* tetragonal LiInPo₂ (space group I4̄2d): r²SCAN+rVV10 volume 35.5 Å3/atom
* trigonal K₂BaO₂ (space group P3̄m1): r²SCAN+rVV10 volume 20.7 Å3/atom
* orthorhombic ThRe₂SiC (space group Cmcm): DFT-r2SCAN volume 16.2 Å3/atom
* tetragonal LiBTe₂ (space group I4̄2d): DFT-r2SCAN volume 23.5 Å3/atom
* tetragonal LiHf₂VN₄ (space group I4̄m2): DFT-PBEsol volume 10.1 Å3/atom
* rhombohedral KYTe₂ (space group R3̄m): r²SCAN+rVV10 volume 35.0 Å3/atom
* orthorhombic YPb₂ (space group Cmcm): DFT-r2SCAN volume 28.5 Å3/atom [lab value: volume = 27.77 Å³/atom (diffraction)]
* tetragonal OsGa₃ (space group P4₂/mnm): DFT-r2SCAN volume 17.8 Å3/atom
* tetragonal BePdF₄ (space group I4̄): DFT-r2SCAN volume 12.2 Å3/atom
* cubic La₄Ge₃ (space group I4̄3d): DFT-r2SCAN volume 29.6 Å3/atom
* monoclinic Li₂LaSbTe₄ (space group C2): DFT-r2SCAN volume 31.6 Å3/atom
* rhombohedral TlYTe₂ (space group R3m): r²SCAN+rVV10 volume 34.4 Å3/atom
* hexagonal ZrP (space group P6₃/mmc): DFT-r2SCAN volume 19.2 Å3/atom [lab value: ZrP (Fm-3m): volume = 18.30 Å³/atom (diffraction)]
* monoclinic AlICl₄ (space group C2/c): rev-vdW-DF2 volume 27.4 Å3/atom
* cubic BaPtBr₆ (space group F4̄3m): r²SCAN+rVV10 volume 32.1 Å3/atom
* trigonal Li₂CrO₂F (space group P3̄m1): r²SCAN+U volume 8.5 Å3/atom
* TbTl9 (space group P2/m): DFT-r2SCAN volume 29.5 Å3/atom
* triclinic Cs₂Au₂Cl₅ (space group P1̄): rev-vdW-DF2 volume 32.4 Å3/atom
* trigonal BaSr₂GeBr₂ (space group P3̄m1): r²SCAN+rVV10 volume 31.9 Å3/atom
* monoclinic CaHgCl₄ (space group P2₁/c): r²SCAN+rVV10 volume 26.8 Å3/atom
* NaW2O6 (space group P4/m): DFT-r2SCAN volume 12.7 Å3/atom
* monoclinic Rb₂LiVO₄ (space group Cc): r²SCAN+rVV10 volume 16.0 Å3/atom [lab value: Rb2LiVO4 (Cmc21): volume = 17.05 Å³/atom (diffraction)]
* orthorhombic LaPS (space group Pnma): r²SCAN+rVV10 volume 23.1 Å3/atom
* rhombohedral BaGaH (space group R3̄m): DFT-r2SCAN volume 24.5 Å3/atom
* rhodplumsite (Rh₃Pb₂S₂): DFT-r2SCAN volume 19.0 Å3/atom
* orthorhombic AgTcO₄ (space group Pmn2₁): DFT-r2SCAN volume 15.3 Å3/atom [lab value: AgTcO4 (I41/a): volume = 13.84 Å³/atom (100 K, diffraction)]
* tetragonal RaCd₂As₂ (space group I4/mmm): DFT-r2SCAN volume 27.6 Å3/atom
* trigonal La₂GeBr₂ (space group P3̄m1): r²SCAN+D4 volume 33.9 Å3/atom
* rhombohedral Zr₂AsPo₂ (space group R3̄m): r²SCAN+rVV10 volume 27.4 Å3/atom
* 2H-WSeS (space group P63mc): DFT-r2SCAN volume 20.3 Å3/atom
* orthorhombic Th₂AgSi₃ (space group Imm2): DFT-r2SCAN volume 21.4 Å3/atom
* tetragonal KMg₄As₃ (space group P4/mmm): DFT-r2SCAN volume 25.5 Å3/atom